First-principles data

When CH4N2Se (space group P2_1/c, No. 14) (on the lattice of CH4N2S) is calculated with r2SCAN+D3(BJ), the computed smallest direct gap is 4.158 eV.
We ran HSE06+D3(BJ) on Lu2Te3 (lutetium(III) telluride) (space group R-3m, No. 166) and found that its computed smallest direct gap is 2.260 eV and its median energy of the optical transitions is 4.699 eV.
We ran PBEsol on CaGaAsO (space group P63mc) (+0.75% shear strain between [0001] and [1-100]) and found that its computed smallest direct gap is 1.622 eV.
When HfSn3S6Se2 (space group P3m1, No. 156) (+3% biaxial strain in the (10-10) plane, other dimensions held) is calculated with HSE03, the computed smallest direct gap is 1.567 eV.
When ordered Mg0.5Zn0.375Cd0.125S (space group C2, No. 5) is calculated with HSEsol, the computed smallest direct gap is 3.538 eV.
When ordered CsBa0.5Sr0.5TeF (space group P4mm, No. 99) (at 3 GPa) is calculated with HSE06, the computed smallest direct gap is 1.861 eV.
When CsRbNaYCl6 (space group F-43m, No. 216) is calculated with HSE06, the computed smallest direct gap is 6.515 eV.
We ran MN15 on anticotunnite lithium oxide and found that its computed smallest direct gap is 9.339 eV.
When ordered Mg0.75Hg0.25Se (space group Pmm2, No. 25) is calculated with HSEsol, the computed smallest direct gap is 2.163 eV.
We ran DD-RSH-CAM on ordered Ga0.875Al0.125Se (space group P3m1, No. 156) and found that its computed smallest direct gap is 2.289 eV.
We ran HISS on ZrSnSSe3 (space group Cm, No. 8) (-0.8% biaxial strain in the (100) plane) (remark: doubtful) and found that its computed smallest direct gap is 1.048 eV.
Experiment gives MoSe2 (P63/mmc) at ambient pressure a smallest direct gap of 1.54 eV (spectroscopic ellipsometry). Experiment gives MoSe2 (phase not stated) a hole mass of 0.67 m_e (monolayer, spin-resolved, lighter of two spin-split valence bands). When MoSe2 (space group P-6m2) (at 2 GPa) is calculated with HSE06, the computed smallest direct gap is 1.899 eV, the hole mass (harmonic mean over directions) is 0.875 m_e and the median energy of the optical transitions is 4.308 eV.
When CsBiSSe (space group R3m, No. 160) (+0.8% biaxial strain in the (0001) plane) is calculated with PBEsol, the computed smallest direct gap is 1.456 eV.
When MgCd5S2Te4 (space group P3m1, No. 156) is calculated with r2SCAN, the computed smallest direct gap is 0.682 eV.
When ordered In0.25Ga0.5Al0.25P (space group I-4, No. 82) is calculated with SCAN, the computed smallest direct gap is 2.022 eV.
We ran HSE06 on Pb6SSeTe4 (space group Cm) (-3% biaxial strain in the (100) plane) and found that its computed smallest direct gap is 0.972 eV, its energy relative to the unstrained cell is 19.89 meV/atom and its mean in-plane stress, positive in tension is -3.612 GPa.